DFT results

DFT-r2SCAN run on RbLiS2O7 in P-1 finished: high-frequency dielectric constant ε∞ (r2SCAN) = 2.29
DFT-r2SCAN run on CBrF3 in Cmc21 finished: high-frequency dielectric constant ε∞ (r2SCAN) = 2.19
DFT-r2SCAN run on MgSn(BO3)2 in R-3 finished: high-frequency dielectric constant ε∞ (r2SCAN) = 3.17
DFT-r2SCAN run on MgO finished: high-frequency dielectric constant ε∞ (r2SCAN) = 3.00 [experiment: electronic permittivity = 2.95 (square of refractive index)]
DFT-r2SCAN run on K2ZrO3 in Pnma finished: high-frequency dielectric constant ε∞ (r2SCAN) = 2.94
DFT-r2SCAN run on alpha-Al4SiC4 finished: high-frequency dielectric constant ε∞ (r2SCAN) = 7.12
DFT-r2SCAN run on β-Al2TiO5 in Cmcm finished: high-frequency dielectric constant ε∞ (r2SCAN) = 3.85
DFT-r2SCAN run on SrWO4 in P2_1/c finished: high-frequency dielectric constant ε∞ (r2SCAN) = 3.50
DFT-r2SCAN run on AgIn(SeO4)2 in C2/m finished: high-frequency dielectric constant ε∞ (r2SCAN) = 3.21
DFT-r2SCAN run on In27BiP26 in F-43m finished: high-frequency dielectric constant ε∞ (r2SCAN) = 10.03
DFT-r2SCAN run on CdZn4S5 in P63mc finished: high-frequency dielectric constant ε∞ (r2SCAN) = 5.42 [experiment: Cd0.2Zn0.8S (alloy): electronic permittivity = 5.1 (infrared reflection)]
DFT-r2SCAN run on cuprite (Cu2O) finished: high-frequency dielectric constant ε∞ (r2SCAN) = 8.31 [experiment: electronic permittivity = 6.46]